Ca5Ag4Al intermetallic in P4/mmm / HSE06 / formation energy: -0.2 eV per atom
Ta4Ru2NiAl9 intermetallic in P4mm / PET-OMat-S (machine-learned potential) / formation energy: -0.2 eV per atom
Ti2Cr2C3N in R-3m / vdW-DF2 / formation energy: -0.6 eV per atom
scandium silver selenide ScAgSe2 in P3m1 / r2SCAN / formation energy: -1.3 eV per atom
titanium tantalum oxide TiTaO4 in P2/c / SevenNet-l3i5 (machine-learned potential) / formation energy: -2.9 eV per atom
Eu4MgIn3 intermetallic in R-3m / HSE06 / formation energy: -0.4 eV per atom
Mg3Hg2S4Se in I-4m2 / PBEsol / formation energy: -0.9 eV per atom
Mg2SSe in I41/amd / PET-OMat-S (machine-learned potential) / formation energy: -1.3 eV per atom
Zr4Pd3Au in Pm / WC (remark: doubtful: it includes the strain energy of another functional's geometry) / formation energy: -0.6 eV per atom
C7H8N4O in P21 / HSE06+D3(BJ) (remark: doubtful: it relaxed to a cell whose proportions differ from the given one's by over 8%) / formation energy: -0.2 eV per atom
IrPTe in P21/c / PBEsol / formation energy: -0.5 eV per atom
calcium scandium niobium oxide Ca2ScNbO6 in Fm-3m / MS-PBEl / formation energy: -3.0 eV per atom
In2AlBN4 in Pm / PET-MAD-S 1.6 (machine-learned potential) / formation energy: -0.5 eV per atom
AlV3C2N2 in P-6m2 / PET-OMat-S (machine-learned potential) / formation energy: -0.6 eV per atom
HgTi2C in R-3m / MS0 (remark: doubtful: it includes the strain energy of another functional's geometry) / formation energy: -0.7 eV per atom
rubidium sodium tantalum selenide Rb2NaTa3Se9 in P-3m1 / r2SCAN / formation energy: -0.9 eV per atom
Cs2PdBi2 intermetallic in Cmcm / WC (remark: doubtful: it includes the strain energy of another functional's geometry) / formation energy: -0.4 eV per atom
NbW2S2Se4 in P3m1 / LDA (remark: doubtful: it includes the strain energy of another functional's geometry) / formation energy: -0.8 eV per atom
rubidium potassium phosphide RbKP6 in P4/nbm / r2SCAN / formation energy: 0.0 eV per atom
zirconium nickel germanide ZrNi3Ge2 in P63/mmc / LDA (remark: doubtful: it includes the strain energy of another functional's geometry) / formation energy: -0.6 eV per atom
Rh2CuAl3 intermetallic in P4/mmm / RPA@r2SCAN / formation energy: -0.8 eV per atom
Mn4Pt2LiCu in C222 / HSE06 / formation energy: -0.5 eV per atom
SnMo2Se8 in P-3m1 / MACE-MPA-0 (machine-learned potential) (remark: doubtful: it includes the strain energy of another functional's geometry) / formation energy: 0.0 eV per atom
Zr3Ir2RhIn3 intermetallic in P-62m / optB88-vdW (remark: doubtful: it includes the strain energy of another functional's geometry) / formation energy: -0.6 eV per atom
calcium manganese oxide CaMnO3 in Pm-3m / HSE06 (remark: not the ground state) / formation energy: -2.2 eV per atom; vs experimental value: CaMnO3 (Pnma): formation enthalpy -1238 kJ/mol (powder)
Ca2Pd3AgSn4 intermetallic in P-4m2 / optB88-vdW (remark: doubtful: it includes the strain energy of another functional's geometry) / formation energy: -0.5 eV per atom
Sr2Pb4I11Br in Pm / r2SCAN+rVV10 / formation energy: -1.4 eV per atom
CdHg3S2TeSe in Imm2, Imm2 ordering, 100% unlike pairs / PET-OMAD-S (machine-learned potential) / formation energy: -0.2 eV per atom
ScZrN2 in P4/mmm / RPA@r2SCAN / formation energy: -2.0 eV per atom
Ti2MoNi in Fm-3m / WC (remark: doubtful: it includes the strain energy of another functional's geometry) / formation energy: -0.3 eV per atom
CrMn2Fe in Fm-3m / PBEsol (remark: doubtful) / formation energy: 0.0 eV per atom
WRe4Al intermetallic in F-43m / MACE-MPA-0 (machine-learned potential) / formation energy: 0.3 eV per atom